According to r²SCAN, Sc2In2N (space group R-3m) has a lattice constant a of 3.292 Å, a lattice constant c of 30.35 Å, a density of 5.832 g/cm³ and a mean distance to the nearest neighbour of 2.467 Å.

According to GGA-PBEsol, HfNiCuIn (space group F-43m) (-3% biaxial strain in the (001) plane, other dimensions held) has a lowest optical phonon at the zone centre (negative if imaginary) of 153.5 cm⁻¹.

At the GGA-PBEsol level, Al4MgSr (space group P6/mmm) shows a bulk modulus of 47 GPa.

At the GGA-PBEsol level, B4 MgS shows a volume of 23 Å³/atom. In experiments on MgS (Fm-3m), the volume is 17.61 Å³/atom (diffraction).

According to r²SCAN, ordered Mg0.5Zn0.5S0.75Se0.25 (space group Pm) ([010] axis strained uniaxially by +0.8%) has a volume of 22 Å³/atom.

At the MS0 level, BaTeWO6 (space group P3) shows a volume of 17 Å³/atom.

At the HSE level, gamma-Ge3N4 ([001] axis strained uniaxially by -1%) shows a calculated band gap of 3.4 eV.

According to HSE, L12 Ni3Mn (space group Pm-3m) (remark: without LO-TO splitting) has a highest zone-center phonon frequency of 290 cm-1.

According to r²SCAN, AlGa3BP5 (space group R3m) (remark: without LO-TO splitting) has a highest zone-center phonon frequency of 709 cm-1.

At the LDA level, GaScTe3 (space group Cmc21) (remark: doubtful: it includes the strain energy of another functional's geometry) shows a formation energy of -0.7 eV/atom.

According to optB88-vdW, CdHf2N (space group Cmcm) has a calculated band gap of 0.0 eV.

According to SevenNet-l3i5 (machine-learned potential), Zn2MgP2 (space group P-3m1) has an elastic constant C44 of 9.21 GPa, a Poisson's ratio (Hill average) of 0.384, a longitudinal speed of sound in a polycrystal of 4.830 km/s, a transverse speed of sound in a polycrystal of 2.095 km/s and an elastic Debye temperature of 270.7 K.